{"compound": "silver cobalt fluoride (AgCoF4)", "space_group": "Cmmm", "method": "vdW-DF2", "remark": "not the ground state", "maximum spin magnetic moment on a single atom [μ_B]": 2.650}
{"compound": "K2MoO2S2 (potassium dithiomolybdate)", "space_group": "C2/c", "system": "neutral molybdenum interstitial, 28-atom host supercell", "method": "HSE", "remark": "doubtful", "maximum spin magnetic moment on a single atom [μ_B]": 1.782}
{"compound": "ordered Hf0.75Zr0.25O2", "space_group": "I-42m", "system": "niobium on the hafnium site (site 2 of 2), on 1 of 12 sublattice sites", "method": "GGA-PBEsol", "remark": "doubtful: differences from other cells or methods may come from unequal k-meshes, smearings or other settings", "maximum spin magnetic moment on a single atom [μ_B]": 0.524}
{"compound": "barium vanadium oxide (Ba3VO6)", "space_group": "Cmc21", "system": "cesium on the barium site (7-fold site), 8.33% Cs substitution", "method": "r2SCAN+D3(BJ)", "maximum spin magnetic moment on a single atom [μ_B]": 0.680}
{"compound": "LiNi2IO6", "space_group": "R3", "system": "neutral I vacancy, 40-atom cell", "method": "PBEsol+SOC", "maximum spin magnetic moment on a single atom [μ_B]": 1.373, "maximum absolute site-resolved orbital moment m_orb [μ_B]": 0.103}
{"compound": "Bi2Ge3O9", "space_group": "P63/m", "system": "W substituting for Bi, 1 in 4", "method": "r²SCAN", "remark": "doubtful: two programs disagree under PBEsol", "maximum spin magnetic moment on a single atom [μ_B]": 1.526}
{"compound": "Bi12As4SbS23", "space_group": "Cm", "method": "GGA-PBEsol", "remark": "doubtful", "maximum spin magnetic moment on a single atom [μ_B]": 0.048}
{"compound": "indium nickel oxide (InNiO3)", "space_group": "R3c", "system": "(11-20) facet, 7.8-Å-thick slab", "method": "PBEsol+U", "maximum spin magnetic moment on a single atom [μ_B]": 1.240}
{"compound": "yttrium chromium oxide (YCr2O6)", "space_group": "P-31m", "system": "(11-20) facet, 9.8-Å-thick slab", "method": "HSE12s", "maximum spin magnetic moment on a single atom [μ_B]": 1.829}
{"compound": "SrNiF4", "space_group": "Cmc21", "system": "(010) surface, 7.2 Å film", "method": "r²SCAN", "remark": "not the ground state", "maximum spin magnetic moment on a single atom [μ_B]": 1.749}
{"compound": "potassium chromium oxide (K3CrO8)", "space_group": "I-42m", "method": "v2-sregTM", "maximum spin magnetic moment on a single atom [μ_B]": 1.131}
{"compound": "V2W2S7Se", "space_group": "P3m1", "system": "neutral vacant vanadium site (next to 6 S), 36-atom host supercell", "method": "HISS", "maximum spin magnetic moment on a single atom [μ_B]": 1.202}
{"compound": "RuRb2Cl4Br2(100) surface", "space_group": "I4/mmm", "system": "3.6-Å-thick slab", "method": "r2SCAN+SOC", "maximum spin magnetic moment on a single atom [μ_B]": 1.565, "maximum absolute site-resolved orbital moment m_orb [μ_B]": 0.109}
{"compound": "CePdAl3", "space_group": "I4mm", "system": "neutral Ce interstitial, 25-atom cell", "method": "GGA-PBEsol", "maximum spin magnetic moment on a single atom [μ_B]": 0.443}
{"compound": "ZnVF5", "space_group": "C2/c", "method": "r²SCAN", "maximum spin magnetic moment on a single atom [μ_B]": 1.631}
{"compound": "manganese zirconium tungsten oxide (Mn2ZrWO8)", "space_group": "Cmmm", "method": "HISS", "remark": "not the ground state", "maximum spin magnetic moment on a single atom [μ_B]": 3.553}
{"compound": "gadolinium thallium sulfide (GdTlS2)", "space_group": "R-3m", "method": "PBEsol+SOC", "remark": "doubtful", "maximum spin magnetic moment on a single atom [μ_B]": 6.729, "maximum absolute site-resolved orbital moment m_orb [μ_B]": 0.036}
{"compound": "Co3PdN", "space_group": "Pm-3m", "method": "HSE", "remark": "doubtful: the cells may be in different spin or electronic states, so their differences needn't come from the stated change", "maximum spin magnetic moment on a single atom [μ_B]": 2.002, "lab value": "Co3PdN (Pm-3m): ordered moment = 1.2 μB (film, for Co, magnetometry)"}
{"compound": "CoPt7", "space_group": "Fm-3m", "method": "r²SCAN", "maximum spin magnetic moment on a single atom [μ_B]": 2.369}
{"compound": "barium lanthanum iron sulfide (BaLa2FeS5)", "space_group": "I4/mcm", "method": "optB88-vdW", "maximum spin magnetic moment on a single atom [μ_B]": 3.129}
{"compound": "NiTa2O6", "space_group": "P42/mnm", "system": "(100) surface, 4.7 Å film", "method": "r²SCAN", "maximum spin magnetic moment on a single atom [μ_B]": 1.667}
{"compound": "Nb16FeCo15Si16", "space_group": "I-43m", "method": "r²SCAN", "maximum spin magnetic moment on a single atom [μ_B]": 0.991}
{"compound": "uranium palladium antimonide (U3Pd3Sb4)", "space_group": "I-43d", "method": "GGA-PBEsol", "maximum spin magnetic moment on a single atom [μ_B]": 1.919}
{"compound": "magnesium cobalt oxide (MgCoO3)", "space_group": "R-3", "method": "GGA-PBEsol", "maximum spin magnetic moment on a single atom [μ_B]": 0.704}